Computed values

With r2SCAN meta-GGA, we obtain for PtZn5 (space group P2/m) a mean atomic volume of 14.0 Å³ per atom. Calculations on Pb₂CdO₂ICl (space group Cm, monoclinic) with optPBE-vdW yield a mean atomic volume of 25.3 Å³ per atom. With vdW-DF, we obtain for NaSnAs (space group P3m1, trigonal) a mean atomic volume of 30.1 Å³ per atom. With r2SCAN meta-GGA, we obtain for Cr₃N₂ (space group R-3m, rhombohedral) (ε_[1-100] = -2.4%, uniaxial) a mean atomic volume of 8.6 Å³ per atom. With DFT (PBEsol), we obtain for Cs₂GeF₂Cl₄ (space group I4/mmm, tetragonal) ((001) biaxial strain, ε = +3%) a mean atomic volume of 28.6 Å³ per atom. With HSE06 hybrid DFT, we obtain for Zr3Sc3Ru2Rh4 (space group I4/mmm) a mean atomic volume of 16.9 Å³ per atom. With rigid-ion Morse (force field), we obtain for Mg2GeO4 (space group Fd-3m) (+1.2% uniaxial strain along [001]) a mean atomic volume of 10.4 Å³ per atom. Experiment gives unstrained Mg2GeO4 (Fd-3m) a volume of 10.01 Å³/atom (diffraction). Calculations on Y₄MnFeZn₂C₂ (space group I4/mmm, tetragonal) with HSE06 hybrid DFT (remark: doubtful) yield a mean atomic volume of 19.5 Å³ per atom.